First-principles data

* Ag1 La3 Mg3 Pt2 (P-62m, no. 189): DFT-LDA density of states within about 0.2 eV of the Fermi energy 0.766 states/eV per atom
* Ge1 Se2 (I-42d, no. 122), under 6 GPa: DFT (PBEsol) CBM effective mass 0.31 m0
* Al2 Au2 Ga1 (Cmc21, no. 36): DFT (PBEsol) mass per unit volume 9.886 g cm⁻³, avg. NN distance rNN 2.555 Å, cell length a 4.281 Å, lattice constant b 13.16 Å, lattice parameter c 6.171 Å, average Al-site bond length (first coordination sphere) 2.689 Å
* TaNb2W5 (Cmcm): DFT (r2SCAN) ΔEf -0.07 eV per atom
* Ba2 H1 O3 V1 (Immm, no. 71), under 12 GPa: TM highest spin moment of any atom 1.558 μB
* V2ZrCo3 (P4/mmm): DFT (r2SCAN) density of states within about 0.2 eV of the Fermi energy 0.623 states/eV per atom, spin polarisation of the electronic states near the Fermi level 62.76 %, highest spin moment of any atom 1.553 μB
* HgBe2S2Te (P3m1): PET-OMAD-S (machine-learned potential) atomic volume 19.7 A^3/atom
* Mo1 Rh8 (I4/mmm, no. 139), under biaxial strain of -2% in the (001) plane: AM05 density of states within about 0.2 eV of the Fermi energy 1.024 states/eV per atom
* Hg1 Sb4 Sn2 Zn1 (Fmm2, no. 42): DFT (PBEsol) calculated Eg 0.00 eV
* Hf3 Nb1 S8 (R-3m, no. 166): TASK density of states within about 0.4 eV of the Fermi energy 0.313 states/eV per atom
* In5GaP3Sb3 (P3m1): HSEsol calculated Eg 0.00 eV
* K1 O2 Y1 (P63/mmc, no. 194): mBJ (remark: doubtful) harmonic mean of the directional hole effective masses 5.834 m0
* Heusler FeCo2Ge (Fm-3m), -3% biaxial strain in the (110) plane: DFT (PBEsol) average vF 2.327 10⁵ m/s, spin polarisation of the electronic states near the Fermi level -64.33 %, highest spin moment of any atom 2.715 μB, energy relative to the unstrained structure 26.24 meV atom⁻¹, ⟨σ∥⟩ (tension positive) -12.69 GPa
* Au7 Mn5 (C2/m, no. 12): DFT (r2SCAN) Mn-site bond length averaged over the 12 nearest neighbours 2.869 Å
* Mg4 Se2 Sn1 Te3 (R3m, no. 160): PET-OMAD-S (machine-learned potential) (remark: without LO-TO splitting) maximum zone-center phonon frequency (no LO-TO splitting) 282 cm-1
* TaW3Cu2 (Cmmm), -1.5% uniaxial strain along [010]: DFT (r2SCAN) cell length a 3.281 Å, lattice constant b 4.210 Å, lattice parameter c 12.89 Å, mass per unit volume 16.03 g cm⁻³, avg. NN distance rNN 2.643 Å, minimum distance from Cu to its nearest neighbors 2.631 Å
* BaMgCu2P2 (P-3m1), +1.5% biaxial strain in the (10-10) plane: DFT (r2SCAN) lattice parameter c 7.944 Å, mass per unit volume 5.093 g cm⁻³, avg. NN distance rNN 2.572 Å, minimum distance from Cu to its nearest neighbors 2.352 Å, longest Cu–neighbour distance in the first coordination sphere 2.375 Å, strain component in the direction normal to (10-10) -0.991 %
* Cs1 Cu1 Se2 Zn1 (Cmme, no. 67): r²SCAN+D4 (remark: doubtful) harmonic mean of the directional hole effective masses 1.337 m0
* Ba1 O3 Si1 (P212121, no. 19), under biaxial strain of -3.6% in the (100) plane: HSE06+BSE n(589 nm) with excitonic effects 1.801 [experiment: unstrained Ba1 O3 Si1 (P212121): refractive index = 1.67]
* Bi1 F8 K2 Lu1 (P4/mmm, no. 123): SevenNet-0 (machine-learned potential) bulk modulus K 60 GPa
* Pb1 Se3 Sn1 Zn1 (I4mm, no. 107), under 3 GPa: DFT (r2SCAN) (remark: doubtful: the average over energy may be far from the value at the Fermi level itself, and can even change the other way) density of states within about 0.2 eV of the Fermi energy 0.097 states/eV per atom
* In2 O6 Pb1 Sn1 (R-3, no. 148): r²SCAN+rVV10 CBM effective mass 0.30 m0
* MoS2 (P-6m2), at 2 GPa: rev-vdW-DF2 strong-absorption onset (α = 10 μm⁻¹) 1.958 eV, optical reflectance for 589 nm light 44.86 %, n at 589 nm 4.955, absorption index k at 589 nm 0.695, n at 193 nm 1.425, absorption index k at 193 nm 2.234 [experiment: MoS2 (hexagonal, P63/mmc) at ambient pressure: refractive index = 4.7 (at 589 nm, single value for anisotropic crystal)]
* Al1 Co2 Ti1 (P4/mmm, no. 123): RPA@PBEsol (remark: doubtful: it includes the strain energy of another functional's geometry) ΔEf -0.45 eV per atom [experiment: Al1 Co2 Ti1 (Fm-3m): formation enthalpy = -220 kJ/mol (powder, 298 K, high-temperature direct synthesis calorimetry)]